Computed values

Calculations on NaCl-type HgO with r²SCAN+D3(BJ) yield a calculated VBM–CBM gap of 0.00 eV. In experiments on HgO (montroydite, Pnma), the band gap is 1.9 eV.
Calculations on ordered Ga0.5Al1.5O3 [R3, rhombohedral] (+1% uniaxial strain along [0001]) with GGA-PBEsol yield a calculated minimum direct band gap of 4.780 eV. Experimentally, Ga0.5Al1.5O3 (alloy, R-3c) has a band gap of 7.88 eV (film, XPS energy-loss onset).